Tl2WO6 in No. 13; HSE06 hybrid DFT; theoretical direct band gap: 2.49 eV; theoretical E_g^SOC: 2.50 eV
YInSe2 in No. 166; HSE06 hybrid DFT; theoretical direct band gap: 2.06 eV; theoretical E_g^SOC: 1.15 eV
Tm3B5O12 in No. 53; HSE06 hybrid DFT (remark: 4f levels left out); theoretical direct band gap: 7.25 eV
Mo2Te3Se in R3m; HSE06 hybrid DFT; theoretical direct band gap: 0.58 eV; theoretical E_g^SOC: 0.39 eV
MgTe in P42/mnm; HSE06 hybrid DFT; theoretical direct band gap: 3.28 eV; theoretical E_g^SOC: 3.04 eV; vs lab value: MgTe (phase not stated): band gap 3.49 eV; MgTe (zincblende, F-43m): band gap 3.4 eV (direct, low temperature)
Ca3PbS4 in No. 11; HSE06 hybrid DFT; theoretical direct band gap: 3.16 eV; theoretical E_g^SOC: 2.64 eV
Ba3MgGe2O8 in No. 147; HSE06 hybrid DFT; theoretical direct band gap: 5.79 eV; theoretical E_g^SOC: 5.73 eV
BaB2S in P4/nmm; HSE06 hybrid DFT; theoretical direct band gap: 0.93 eV
MgGeO3 ilmenite; HSE06+D3; theoretical direct band gap: 6.38 eV; theoretical E_g^SOC: 6.25 eV; density: 5.09 g cm⁻³; energy above the convex hull of competing phases: -3 meV per atom; vs lab value: density 4.97 g/cm³ (ilmenite); MgGeO3 (Pbca): optical gap 5.68 eV (polycrystal, 295 K, diffuse reflectance)
Li2CuSnBS5 in No. 20; r2SCANh; theoretical direct band gap: 2.70 eV; density: 3.34 g cm⁻³; energy above the convex hull of competing phases: 54 meV per atom
Cu3In5Sb2S6 in No. 217; HSE06 hybrid DFT; theoretical direct band gap: 0.97 eV; theoretical E_g^SOC: 0.92 eV
La2NiO4 in P42/ncm; r2SCAN+U; theoretical direct band gap: 2.98 eV